DFT results

HSE06 on r2SCAN+rVV10 geometries gives sphalerite-structure AlN:(Ca,Hf) with 12.5 at.% Ca and 12.5 at.% Hf relative to all cations (fully relaxed Al<sub>36</sub>Ca<sub>6</sub>Hf<sub>6</sub>N<sub>48</sub> supercell, one special quasi-random structure) (remark: this method missed its lab check) a computed energy band gap (counting any defect levels) of 2.90 eV.
r²SCAN gives Pca21-phase ZrO<sub>2</sub> doped with 12.5% Y and 6.25% Ce (cation-site basis) and containing 3.12% compensating O vacancies (O-site basis) (fully relaxed Zr<sub>26</sub>Y<sub>4</sub>Ce<sub>2</sub>O<sub>62</sub> supercell, one special quasi-random structure) (remark: not checked against measurements; the polar phase is strongly distorted) a computed energy band gap (counting any defect levels) of 2.11 eV.
LDA predicts that the tetragonal P42/nmc phase of ZrO<sub>2</sub> with 1.56% of the O sublattice left vacant without charge compensation (sharing the in-plane lattice of the polar phase's (001) film at +2% biaxial strain, in the orientation where its own energy is lowest, Zr<sub>32</sub>O<sub>63</sub> computational cell) (remark: not checked against measurements; the tetragonal cell is distorted, and is tetragonal only on average) has a computed energy band gap (counting any defect levels) of 1.41 eV.
PBEsol predicts that monoclinic (P21/c) ZrO2 with Mg on 3.12% of the cation sites and compensating vacancies on 1.56% of the O sites (clamped to the polar phase's (001) plane at +2% biaxial strain, in its own lowest orientation, one quasi-random Zr31MgO63 cell) (remark: not checked against measurements) has a computed energy band gap (counting any defect levels) of 3.56 eV.
LDA predicts that P21/c HfO<sub>2</sub> with 6.25% of the cations replaced by Sc, charge-balanced by O vacancies at 1.56% site concentration (in-plane lattice fixed to the polar phase's (001) plane at +1% biaxial strain, most stable orientation of this phase, one Hf<sub>30</sub>Sc<sub>2</sub>O<sub>63</sub> special quasirandom structure) (remark: not checked against measurements) has a computed energy band gap (counting any defect levels) of 3.62 eV.
G0W0@PBEsol on r2SCAN+rVV10 geometries gives layered perovskite Sr<sub>2</sub>TiO<sub>4</sub> (remark: not checked against measurements) a computed energy band gap of 4.24 eV. Experimentally, Sr2TiO4 (I4/mmm) has a band gap of 3.33 eV (Ruddlesden-Popper n=1 layered perovskite, tetragonal, powder, UV-Vis diffuse reflectance).
HSE06 on r2SCAN+rVV10 geometries gives wurtzite ZnO with 66.7% Mg on the cation sublattice ((0001) epitaxial film, biaxial strain of -2%, alloy modelled by one Mg<sub>32</sub>Zn<sub>16</sub>O<sub>48</sub> SQS, spatially uniform P reversal passing through hexagonal BN-like layers) a computed energy band gap (at the transition state) of 4.59 eV.
HSE06 on r2SCAN+rVV10 geometries gives polar orthorhombic (Pca21) Hf0.5Zr0.5O2 with Y on 3.12% of the cation sites, Gd on 3.12% of the cation sites and compensating vacancies on 1.56% of the O sites (stress-free, one quasi-random Hf15Zr15YGdO63 cell) (remark: not checked against measurements; 4f levels left out) a computed energy band gap (counting any defect levels) of 4.86 eV.
HSE06 on r2SCAN+rVV10 geometries gives wurtzite AlN with Sc on 25% of the cation sites, with the dopants filling adjacent basal planes in turn (stress-free, Al36Sc12N48 cell, uniform polarization reversal through the layered hexagonal structure) a computed energy band gap (at the transition state) of 3.84 eV.
HSE06 on r2SCAN+rVV10 geometries gives Ca-Ti co-doped wurtzite AlN with 8.33% Ca and 8.33% Ti on the cation sites (stress-free, single Al<sub>40</sub>Ca<sub>4</sub>Ti<sub>4</sub>N<sub>48</sub> special quasirandom structure, collective polarization reversal through the hexagonal-BN-like intermediate) a computed energy band gap (at the transition state) of 2.39 eV.
HSE06 on r2SCAN+rVV10 geometries predicts that the (100) 180° DW in polar Pca21-phase ZrO<sub>2</sub> (ε<sub>biaxial</sub> = -3% in the plane perpendicular to the polar axis, tetragonal pattern preserved, polar layers in register) (remark: not checked against measurements) has a computed energy band gap (of a single domain, on the supercell's k-mesh) of 5.43 eV, a computed energy band gap (with the walls, on the supercell's k-mesh) of 5.43 eV, a valence band maximum referenced to the monodomain VBM of 0.04 eV and a change in conduction band minimum from the single-domain value of 0.05 eV.
DD-PBE0 on r2SCAN+rVV10 geometries predicts that rutile TiO<sub>2</sub> with 2 Ti replaced by Al and 1 oxygen vacancy in a supercell of 8 formula units (lowest-energy config. found, (100) film, ε<sub>biaxial</sub> = 0%, SG Cm) (remark: not checked against measurements) has a computed energy band gap of 3.78 eV.
HSE06 on r2SCAN+rVV10 geometries predicts that the perovskite phase of KTaO<sub>3</sub> ((001) film at 0% biaxial strain, space group Pm-3m) (remark: not checked against measurements) has a computed energy band gap of 3.58 eV.
r2SCAN+rVV10 gives monoclinic (P21/c) ZrO2 with Al on 6.25% of the cation sites and compensating vacancies on 1.56% of the O sites (clamped to the polar phase's (001) plane at -2% biaxial strain, in its own lowest orientation, one quasi-random Zr30Al2O63 cell) (remark: not checked against measurements) a computed energy band gap (counting any defect levels) of 4.07 eV.
HSE06 on r2SCAN+rVV10 geometries predicts that polar orthorhombic Hf<sub>0.5</sub>Zr<sub>0.5</sub>O<sub>2</sub> (space group Pca2_1) with 12.5% of the cations replaced by Y and 12.5% by Nb (stress-free, single Hf<sub>12</sub>Zr<sub>12</sub>Y<sub>4</sub>Nb<sub>4</sub>O<sub>64</sub> special quasirandom structure, lowest-barrier path found without constraints for polarization reversal in 32 formula units) has a computed energy band gap (at the transition state) of 4.77 eV.
HSE06 on r2SCAN+rVV10 geometries predicts that rutile-structured TiO<sub>2</sub> with 1 aluminum substituted for titanium and 1 interstitially incorporated hydrogen per 8 formula units (most stable configuration found, (101)-oriented film pseudomorphic on IrO<sub>2</sub>, P1 symmetry) (remark: not checked against measurements; for one orientation of the dopants) has a computed energy band gap of 3.78 eV.